r2SCAN gives the (110) surface plane of Cu2NbTi in P4mm (6.6-Å-thick slab) a calculated band gap of 0.00 eV.
MACE-MPA-0 (machine-learned potential) predicts that neutral gallium on the scandium site (Ga_{Sc}) in ordered Sc0.5Ga0.5N in P3m1 (relative to the pure elements, supercell of 36 atoms) has a formation energy of 2.37 eV.
vdW-DF-C09 gives the (010) surface plane of Ge2SiN4 in P21/m (7.5-Å-thick slab) an ionization energy of 5.83 eV.
PBEsol gives NiFe3B2 in Fmm2 a lattice constant a of 4.165 Å, a lattice constant b of 7.036 Å, a lattice constant c of 7.093 Å, a density of 7.919 g/cm³, a mean distance to the nearest neighbour of 2.118 Å and a shortest distance between two atoms of 2.083 Å.
PBEsol predicts that the (11-20) surface plane of IrRu in P-6m2 (8.1-Å-thick slab) has a work function of 4.85 eV.
PBE gives the (0001) surface plane of W4Ti in R-3m (13.8-Å-thick slab) a mean distance to the nearest neighbour of 2.649 Å, a distance between the film's outermost nuclei of 12.33 Å and a shortest distance between two atoms of 2.509 Å.
r2SCAN gives an iodine-on-sulfur substitution (I_{S}) (next to 3 Mo) in MoW3S2Se6 in P3m1 (1 in every 6 substituted) (remark: doubtful: it includes the strain energy of another functional's geometry) a substitution energy of 2.00 eV.
revPBE predicts that the (11-20) surface plane of ordered In0.5Ga0.5P in P3m1 (4.0-Å-thick slab) has an electron affinity of 3.61 eV.
PET-MAD-S 1.6 (machine-learned potential) predicts that Mo in Im-3m has a volume of 15.8 Å³/atom. In the lab, it shows a volume of 15.57 Å³/atom (diffraction).
PBEsol predicts that a neutral oxygen vacancy defect (v_{O}) (next to 3 Rh and 1 Zn) in Rh4ZnMgO8 in F-43m (28-atom simulation cell) has a calculated widest gap near the Fermi level of 0.641 eV and a calculated gap between filled and empty levels of 0.641 eV.
PBE gives ordered Ga1.5Al0.5O3 in Cm a mean electron effective mass of 0.28 m_e.
PBEsol gives 2H-tungsten(IV) telluride in P63/mmc a calculated smallest direct gap of 1.006 eV.